First-principles data

orthorhombic Mo5 Ta3 in Imm2, -1% biaxial strain in the (100) plane | r2SCAN | unit-cell parameter a: 3.227 angstrom | lattice constant b: 4.477 angstrom | cell parameter along the c axis: 17.98 angstrom | calculated density: 13.08 g/cm^3 | mean NN distance: 2.728 angstrom | minimum first-shell distance around Ta: 2.713 angstrom
Ca2Pb in Pnma | PBEsol (remark: doubtful: it relaxed to a cell whose proportions differ from the given one's by over 8%) | formation enthalpy: -0.6 eV/atom; vs expt.: formation enthalpy = -215.6 kJ/mol
SiBi4Se7 in P-3m1 | r²SCAN+rVV10 | atomic volume: 28 Å3/atom
rhombohedral Hf1 Pt1 Se6 Sn1 in R3 | LDA | orientationally averaged effective hole mass (harmonic average): 0.446 m_0
triclinic C6H2B2Cl2Se4 in P-1 | rVV10 | CBM effective mass: 1.13 m_0
monoclinic C6H7NO3 in P21/m, at 1.5 GPa | HSE06+D3(BJ) | CBM effective mass: 2.42 m_0
monoclinic C2 N4 O4 Te3 in C2/c, at 6 GPa | HSE06+D3 | unit-cell parameter a: 13.58 angstrom | lattice constant b: 8.687 angstrom | cell parameter along the c axis: 7.983 angstrom | calculated density: 4.753 g/cm^3 | mean NN distance: 1.508 angstrom | minimum first-shell distance around C: 1.391 angstrom
monoclinic Ge3 Mo2 Ni2 Si1 in Pm | TPSS (remark: doubtful: it includes the strain energy of another functional's geometry) | formation enthalpy: -0.1 eV/atom
trigonal Ba2 Cu3 Ni1 Si2 in P3m1 | r2SCAN | atomic volume: 21 Å3/atom
1T-titanium(IV) selenide in P-3m1 | RPA@r²SCAN | formation enthalpy: -1.2 eV/atom
Cu7Al in I4/mmm | HSE06 | DOS near E_F (about ±0.2 eV): 0.204 states/eV per atom
Ti3Sn in Pm-3m, +1.12% shear strain between [110] and [001] | r2SCAN | mean NN distance: 2.926 angstrom | minimum first-shell distance around Ti: 2.926 angstrom | longest Ti bond length in the first coordination shell: 2.949 angstrom
tetragonal Na2 Pb1 Se4 Si1 in I-42m | HSE06 | atomic volume: 27 Å3/atom
rhombohedral Co1 Ge1 Pd1 Si3 in R3m | HSE12+SOC | DOS near E_F (about ±0.2 eV): 0.144 states/eV per atom
monoclinic Al2 As2 In3 Sb3 in Cm, -1% biaxial strain in the (001) plane | HSE06 | theoretical direct gap E_g,dir: 0.835 eV | E_strained − E_unstrained: 1.802 meV/atom | average in-plane stress (tensile positive): -0.972 GPa
monoclinic Ge1 Sc2 Si3 in Pm | r²SCAN+SOC | DOS near E_F (about ±0.2 eV): 0.354 states/eV per atom
hexagonal Ge1 Ni7 in P-6m2 | LDA | theoretical E_g: 0.0 eV
orthorhombic Cr1 In2 O8 Te1 in Cmmm | PET-OMat-S (machine-learned potential) | bulk elastic modulus: 155 GPa
lithium niobite (LiNbO2), +1.5% uniaxial strain along [1-100] | mTASK | CBM effective mass: 1.27 m_0
orthorhombic Fe2 Mn1 Ni5 in Pmmm | PBEsol | calculated density: 8.814 g/cm^3 | mean NN distance: 2.463 angstrom | unit-cell parameter a: 3.493 angstrom | lattice constant b: 3.500 angstrom | cell parameter along the c axis: 7.091 angstrom | ⟨d_NN⟩ (Mn site, 12-fold coordination): 2.502 angstrom
hexagonal Cs2 Na1 P1 in P63/mmc | HSE06 (remark: doubtful: it relaxed to a cell whose proportions differ from the given one's by over 8%) | atomic volume: 43 Å3/atom
VPd3 in Pm-3m, spins up-up-down-down | LDA | magnetization M: 0.0 μB per atom
cubic SrVO3 in Pm-3m | LDA (remark: doubtful) | largest on-site spin moment: 0.181 Bohr magnetons
trigonal Ag1 B1 Pt1 in P-3m1, -3% uniaxial strain along [11-20], other dimensions held | HSE12s (remark: doubtful: the cells may differ in a second way, such as a distortion that only some of them made, so their differences needn't come from the stated change) | DOS near E_F (about ±0.4 eV): 0.321 states/eV per atom
Hf2ZrSn2Se10 in P-3m1, +2% biaxial strain in the (0001) plane | HSE06+D3 | theoretical E_g: 1.2 eV
Bi2PS in R-3m | PBEsol (remark: doubtful) | DOS near E_F (about ±0.2 eV): 0.412 states/eV per atom
rhombohedral Be1 Te7 Zn6 in R3 | PET-OMAD-S (machine-learned potential) (remark: without LO-TO splitting) | highest-frequency Γ mode without LO–TO splitting: 438 cm-1
rhombohedral As1 S3 Tl3 in R3m, -0.8% biaxial strain in the (0001) plane | HSE06@PBE | theoretical E_g: 1.3 eV
orthorhombic Fe1 Ga1 In1 in Pmmm | MACE-MPA-0 (machine-learned potential) | atomic volume: 18 Å3/atom
polar orthorhombic zirconium(IV) oxide, -1.5% biaxial strain in the (010) plane | HSE06 | unit-cell parameter a: 5.190 angstrom | lattice constant b: 5.114 angstrom | cell parameter along the c axis: 5.010 angstrom | calculated density: 6.156 g/cm^3 | mean NN distance: 2.066 angstrom | minimum first-shell distance around O: 2.040 angstrom; vs expt.: ZrO2 (Pca21): a = 5.26, b = 5.068, c = 5.077 Å (diffraction, on the paper's own axes); unstrained ZrO2 (phase not stated): density = 5.75 g/cm³ (ceramic, listed as bulk density)
FeNiSi in P63/mmc | PBEsol | formation enthalpy: -0.5 eV/atom
cubic Ir1 Mn1 Ru1 Ti1 in P-43m | HSE03 | theoretical E_g: 0.0 eV